formula & symmetry & case & experiment & functional & remark & result \\
\hline
Li$_5$Cl$_3$Br$_2$(11$\bar{2}$0) slab & R$\bar{3}$m, #166 & 3.6 Å film & - & LDA & - & calculated bandgap energy 4.66 eV \\
RuNiSi2 & P4/mmm & (110) surface, 6.2 Å film & - & PBE & doubtful: it includes the strain energy of another functional's geometry & surface energy per unit area 0.95 J/m2 \\
wurtzite ZnS & P63mc & - & volume = 19.81 Å³/atom (diffraction) & CHGNet 0.3.0 (machine-learned potential) & - & cell volume per atom 20.3 A^3/atom \\
W$_3$Ge$_2$Si$_4$(010) slab & Fmm2, #42 & 13.8 Å film & - & PET-OMat-S (machine-learned potential) & - & surface energy per unit area 1.62 J/m2 \\
molybdenum mononitride & P6$_3$/mmc, #194 & S on the N site (S$_{\mathrm{N}}$), 1 in 16 & - & LDA & - & density of states N(E) averaged over approximately E$_F$ ± 0.4 eV 0.470 states/eV per atom \\
CaBiS$_2$F & P4/nmm, #129 & 2D sheet, 2 layers & - & PBE+D3(BJ) & - & valence band maximum below the vacuum level 4.94 eV \\
SiGeO$_4$(110) slab & C222$_1$, #20 & 10.0 Å film & - & PBE & doubtful: the cells may differ in a second way, such as a distortion that only some of them made, so their differences needn't come from the stated change & calculated bandgap energy 3.61 eV \\
B20 CoGe & P213 & (001) surface, 9.3 Å film & - & PBE & - & net magnetization 0.18 μB per atom \\